First-principles data

Q: What does GGA-PBEsol give for Pd7Al [I4/mmm] (ε_biax = -1.6% in the (001) plane) (remark: doubtful)?
A: The strain energy per atom is 4.161 meV atom⁻¹.

Task: estimate the MACE-MPA-0 (machine-learned potential) result for Mg2Ni2Al [Immm] (+4.5% shear strain between [001] and [100]).
Answer: strain energy per atom 4.263 meV atom⁻¹ and τ_shear 1.943 GPa

Task: estimate the rVV10 result for C6H5NO2 [P-1] (P = 2 GPa) (remark: doubtful: two programs disagree under rVV10).
Answer: V/N 8.5 Å3/atom
As measured, C6H5NO2 (P-1) at ambient pressure has a volume of 9.91 Å³/atom (295 K, diffraction).

Task: estimate the HSE result for ordered Y2Se0.5Te2.5 [C2/m] (ε_biax = +1.2% in the (010) plane).
Answer: calculated Eg (direct) 0.436 eV, strain energy per atom 2.082 meV atom⁻¹ and direction-averaged in-plane stress σip (positive for tension) 0.805 GPa

Task: estimate the r²SCAN result for Co6NiPd [Pm] (Pm order with 56% unlike pairs).
Answer: N(E) within ~0.4 eV of EF 0.788 states/eV per atom, spin polarisation near the Fermi level -66.87 %, largest on-site spin moment 1.968 μ_B and energy per atom referenced to the Pmm2 atomic arrangement -0.637 meV atom⁻¹

Task: estimate the EAM (force field) result for MoCo2Ni [I4/mmm] (remark: doubtful: it relaxed to a cell whose proportions differ from the given one's by over 8%).
Answer: V/N 12.2 Å3/atom

Q: What does BEEF-vdW give for WNb2S6 [P-6m2]?
A: The V/N is 20.8 Å3/atom.

Task: estimate the HSE result for Gd2CuPtAl8Ge4 [C2/m].
Answer: V/N 19.3 Å3/atom

Task: estimate the BLYP result for Cs2KWBrCl5 [I4mm].
Answer: N(E) within ~0.2 eV of EF 1.492 states/eV per atom

Q: What does GGA-PBEsol give for Ta4V5 [I4/mmm]?
A: The formation energy is 0.04 eV/atom.

Q: What does SevenNet-l3i5 (machine-learned potential) give for Ti6IrCu [Pm-3]?
A: The formation energy is -0.35 eV/atom.

Task: estimate the HSE12 result for Li2USe3 [C2/m].
Answer: magnetic moment 0.33 Bohr magnetons per atom

Q: What does r²SCAN give for FeCoNi6B4 [Amm2] (P = 8 GPa)?
A: The magnetic moment is 0.37 Bohr magnetons per atom.

Task: estimate the HSE06@PBE result for ZnGaAlS4 [I-4].
Answer: calculated electronic band gap 4.00 eV

Task: estimate the r²SCAN result for H2GaCl5 [P1] (remark: doubtful: it includes the strain energy of another functional's geometry).
Answer: formation energy -0.92 eV/atom

Task: estimate the r²SCAN+rVV10 result for a two-dimensional structure of NbMoS4 (biaxially strained in plane by +1%).
Answer: workfunction 6.22 eV

Q: What does MGGAC give for Zr3Si5C8 [P3m1]?
A: The electron band mass is 0.94 mₑ.

Q: What does PBEsol+DMFT give for Sr2CuFeO3Se [P4/nmm] (with the lattice vectors of Ca2CuFeO3Se)?
A: The largest long-lived d-shell local moment in the paramagnetic state is 4.587 μ_B and the maximum equal-time d-shell moment is 4.625 μ_B.

Task: estimate the PBE0 result for potassium hexafluorobromate [R-3m].
Answer: calculated electronic band gap 5.81 eV

Task: estimate the r²SCANh result for Cd2SnS3 [P-3m1].
Answer: V/N 21.6 Å3/atom

Q: What does r²SCAN give for TiSnSe4O12 [P-1]?
A: The crystal density is 4.298 g/cm³, the ⟨dNN⟩ is 1.739 angstrom, the unit-cell parameter a is 4.796 angstrom, the cell parameter along the b axis is 6.803 angstrom, the c-axis lattice parameter is 8.474 angstrom and the mean Sn-site bond distance (CN = 6) is 2.057 angstrom.

Task: estimate the r²SCAN result for CaMo2O5 [Pmmn].
Answer: V/N 13.0 Å3/atom

Q: What does HSE give for AlPTe2Se2 [P1]?
A: The V/N is 30.9 Å3/atom.

Q: What does GGA-PBEsol give for Fe4Co3PdB4 [Amm2]?
A: The V/N is 8.9 Å3/atom.

Q: What does PET-OMat-S+D3(BJ) (machine-learned potential) give for C10H4Cl2N4Te4 [P21/c] (remark: doubtful: it relaxed to a cell whose proportions differ from the given one's by over 8%; without LO-TO splitting)?
A: The highest phonon wavenumber at q = 0 (without LO–TO splitting) is 3117 cm^-1.

Task: estimate the rSCAN result for MnCo2Sn [Fm-3m].
Answer: magnetic moment 1.29 Bohr magnetons per atom
When it is measured, the saturation moment per atom is 1.235 μB (powder, 5 K, SQUID).

Task: estimate the rev-vdW-DF2 result for 2H-tungsten telluride [P63/mmc] (P = 3 GPa).
Answer: median optical transition energy E_med 3.280 eV

Q: What does r²SCAN give for beta-BaCu2S2 (remark: doubtful: the differences between the cells may be largely numerical noise or rounding; without LO-TO splitting)?
A: The highest phonon wavenumber at q = 0 (without LO–TO splitting) is 297 cm^-1.

Task: estimate the HSE06+D3 result for CBrN [Pmmn] (ε_biax = +1.6% in the (010) plane).
Answer: calculated Eg (direct) 6.529 eV, strain energy per atom 0.814 meV atom⁻¹ and direction-averaged in-plane stress σip (positive for tension) 0.406 GPa

Q: What does GGA-PBEsol give for MoSi2-type Cr2Al (P = 2 GPa)?
A: The V/N is 12.1 Å3/atom.

Q: What does r²SCAN give for WMo11 [Immm] (+3.6% shear strain between [001] and [010])?
A: The calculated electronic band gap is 0.00 eV.

Q: What does GGA-PBEsol give for CsRbPtH4 [I-4m2]?
A: The Voigt–Reuss–Hill shear modulus is 5.76 GPa, the polycrystalline Young's modulus (Hill) is 15.23 GPa, the elastic stiffness c11 is 17.81 GPa, the elastic stiffness c12 is 11.11 GPa and the elastic stiffness c13 is 11.13 GPa.